First-principles data

formula; symmetry; case; measured; theory; remark; calculated E_gap [eV]
Rb2MgH4; I4/mmm; -; -; evGW@r2SCAN; -; 6.45
CoNiCuAl2; P3m1; -; -; rSCAN; -; 0.00
MgBe2ZnSe3S; Cm; -; -; r2SCAN+D3(BJ)-ATM; -; 3.07
Mg6HfO8; Fm-3m; on the lattice of Mg6GeO8; -; LDA+U; -; 5.16
Li2CaSnTe2Se2; Fmm2; -; -; PBEsol+SOC; -; 0.79
CuNb2S5O; P1; ε = +4.5% along [010], all other strain components zero; -; HSE12s; -; 0.00
Sc5TiW2Zn4; I4mm; -; -; HSE06 hybrid DFT; -; 0.00
Al2NP; Pmc21; under 8 GPa; -; HSE06 hybrid DFT; -; 1.49
AuPd2; Fm-3m; -; -; OFR2; -; 0.00
wurtsalt ZnZrN2; P3m1; at 2.5 GPa; -; HSE06 hybrid DFT; -; 3.15
FeRuRh10; C2/m; -; -; HSE06 hybrid DFT; not the ground state; 0.00
Rb2LaYO4; P2/m; -; -; DFT-LDA; -; 2.93
W3S2Se4; P3m1; -; -; revTPSS; -; 0.00
CdZn2Te3; Cmc21; -; -; HSE06 hybrid DFT; -; 1.93
ordered AlP0.75As0.25; I-42m; uniaxial [001] strain of +2.4%; -; DD-r2SCANH; -; 2.19
Al2CrN3; C2/m; keeping the Sc2CrN3 lattice; -; HSE06 hybrid DFT; -; 2.30
Ga5B3N6As2; P3m1; -; -; HSEsol; -; 0.00
ZnPbAsSb; Cc; keeping the ZnSnAsSb lattice; -; HSE06 hybrid DFT; doubtful; 0.20
Ge5SSe2Te2; Cm; -; -; HSE12s; -; 0.59
Nb4MoWC2N4; Cm; -; -; DFT-LDA; -; 0.00
Heusler MnCo2Si; -; +4.5% (110) biaxial strain, out-of-plane dimension fixed; unstrained MnCo2Si (full-Heusler, Fm-3m): band gap = 0 eV (metallic, no gap); HSE06 hybrid DFT; -; 0.00
AlAsGeSe; P3m1; -; -; DD-RSH-CAM; -; 1.63
BaCaBi2O4I2; Amm2; -; -; HSE06 hybrid DFT; -; 3.84
GeNb3C3Sn; Pmm2; under biaxial strain of +0.5% in the (001) plane; -; HSE12s; -; 0.00
AlInSbBi; Pmm2; -1.6% biaxial strain in the (010) plane; -; DFT-LDA; -; 0.00
YAlO3; Imma; ε = -3% along [100], all other strain components zero; -; HSE06 hybrid DFT; -; 6.00
SbRh3; Pm-3m; -; -; HSE06 hybrid DFT; -; 0.00
Y3Ag2In; P4/mmm; -; -; HSEsol; -; 0.00
ScInAl2N4; C2/m; +1.6% biaxial strain in the (100) plane, other dimensions held; -; HSE06 hybrid DFT; -; 3.14
SrMg2InSn; I4mm; +5.4% shear strain between [110] and [001]; -; HSE06 hybrid DFT; -; 0.00
ScZrTaO6; P42nm; under biaxial strain of -2.4% in the (001) plane; -; HSE06 hybrid DFT; -; 5.10
ordered Mg0.25Zn0.75S; C2/m; keeping the MgCd3S4 lattice; Mg0.25Zn0.75S (alloy, P63mc): band gap = 3.95 eV (film, 300 K, optical transmission); LC-ωPBE; -; 6.87